Simulation summary

## Pd3Au2Mg [Cmmm]
r²SCAN-L results
calculated band gap: 0.00 eV

## NiBi [Cmcm]
MS-PBEl results
calculated band gap: 0.00 eV
experiment: NiBi (B8_1, P63/mmc): band gap = 0 eV (a metal, no gap)

## Ir4CuAuZn6 [C2/m]
HISS results
calculated band gap: 0.00 eV

## Hf2Ta3VC6 [C2/m], (1 0 0) facet, 4.7 Å thick
r2SCAN results
calculated band gap: 0.00 eV

## BaCa3O4 [Pm-3m]
r2SCAN results
calculated band gap: 2.75 eV

## Cd2SnGeAs4 [I-42m]
r2SCAN results
calculated band gap: 0.00 eV

## Th2N2S [P-3m1], (11-20) surface, 4.0 Å film
HSE06 results
calculated band gap: 2.39 eV

## Au3Bi5Sb [P31m], (10-10) surface, 17.6 Å film
vdW-DF-cx results
calculated band gap: 0.00 eV

## Sb2SSeI2 [Pm]
HISS+SOC results
calculated band gap: 1.35 eV

## CaLa2ZrO6 [P2_1/c], (0 1 0) facet, 9.0 Å thick
HSE06 results
calculated band gap: 4.46 eV

## LaCu2F6 [C2/m]
HISS results
calculated band gap: 0.00 eV

## ZnMoO4 [C2/c], free-standing 2D crystal, 1 monolayer
r2SCAN results
calculated band gap: 3.36 eV
experiment: ZnMoO4 (P2/c): optical gap = 3.17 eV (at an unstated temperature, by optical absorption, on a powder of microcrystals)

## NpSi [Cmcm], (0 0 1) facet, 17.0 Å thick
PBEsol results
calculated band gap: 0.00 eV

## Fe2Co2Ge [R-3m], (0001) surface, 8.2 Å film
HSE06 results
calculated band gap: 0.00 eV

## BaCaAu2 [Fm-3m]
MS0 results
calculated band gap: 0.00 eV

## MoPt2Cu [P4/mmm]
HISS results
calculated band gap: 0.00 eV

## ZrRuFeSn [F-43m], (1 1 0) facet, 6.7 Å thick
PBEsol results
remark: doubtful
calculated band gap: 0.00 eV

## MoIr5 [Amm2]
HSE06 results
calculated band gap: 0.00 eV

## Sc5MoN6 [C2/m]
rev-vdW-DF2 results
calculated band gap: 0.00 eV

## NaAcPb2S4 [I4/mmm], (1 0 0) facet, 8.9 Å thick
r2SCAN results
calculated band gap: 1.46 eV

## Mg3MoN3 [Cmcm], (0 0 1) facet, 6.7 Å thick
PBEsol results
calculated band gap: 0.00 eV

## Y2ScIn2 [P4/mbm], (1 0 0) facet, 3.9 Å thick
BEEF-vdW results
calculated band gap: 0.00 eV

## CdTe [Pbca], (010) surface, 18.4 Å film
WC results
calculated band gap: 1.22 eV
experiment: bulk CdTe (zincblende, F-43m): band gap = 1.49 eV (298 K, direct)

## SnSiGe2 [P-3m1], (10-10) facet, H-terminated 3.6 Å slab
HSE06 results
calculated band gap: 1.86 eV

## CrIr4 [I4/m]
HISS results
calculated band gap: 0.00 eV

## Hf3Nb2C3N2, (110) film, about 9 Å thick (on the ordered crystal's own axes), with Ge for the outermost C
HSE06 results
calculated band gap: 0.00 eV

## Fr3RbCu3Ag [Fmmm]
PBEsol results
calculated band gap: 0.00 eV

## In2AlGa5Te4S4 [Cm]
LC-ωPBE+SOC results
calculated band gap: 4.39 eV

## Ba4ZnCdAs2Sb2 [Cm]
M06-HF results
calculated band gap: 4.68 eV

## W2Mo13 [P-1], (1 1 0) facet, 8.4 Å thick
HISS results
calculated band gap: 0.00 eV

## RuIr2Co [Cm]
PBEsol+DMFT results
calculated band gap: 0.00 eV

## MoTe2 [P-6m2], free-standing 2D crystal, thickness of 2 layers
r²SCAN+rVV10 results
calculated band gap: 1.15 eV
experiment: MoTe2 (phase not stated): optical gap = 1.1 eV (monolayer, A-exciton energy)